Calculated properties

Crystal  Space group  Theory  Volume [Å³ per atom]  measured
ScHfAu  F-43m  GGA-PBE  24  -
half-Heusler ZrPtSn  -  GGA-PBE  22  -
KHF2  Cmc21  r²SCAN  13  KHF2 (I4/mcm): volume = 13.68 Å³/atom (diffraction)
lutetium monotelluride  P-6m2  r²SCAN  28  LuTe (Fm-3m): volume = 26.48 Å³/atom (diffraction)
Ac1 Ga1 La1 Ni1 O6  Cm  r2SCAN+U  12  -
Ba1 Fe1 O3  R3m  r2SCAN+U  13  volume = 13.08 Å³/atom (293 K, diffraction)
ordered Zr0.5Ti0.5NiSi  Pmn21  r²SCAN  14  -
Nb2 Sn1 Ti1  Ama2  GGA-PBE  19  -
As1 Ca1  P-62m  r2SCAN+rVV10  26  volume = 26.39 Å³/atom (diffraction)
Na1 O3 Rb1 Ti1  C2/c  r2SCAN+rVV10  15  -
Co2SiO4  I-42d  r²SCAN  11  Co2SiO4 (Pnma): volume = 10.51 Å³/atom (2 K, diffraction)
Al8 Co10 Ge3 Nb3  P-4m2  r²SCAN  13  -
Ba1 Br1 Sb1  Pnma  GGA-PBE  37  -
sodium zinc orthophosphate  P21/c  r²SCAN  14  volume = 12.75 Å³/atom (diffraction)
Ba1 Be2 La1 Lu1 O6  Cm  r²SCAN  13  -
Au2 In1 Lu2  P4/mbm  r²SCAN  22  -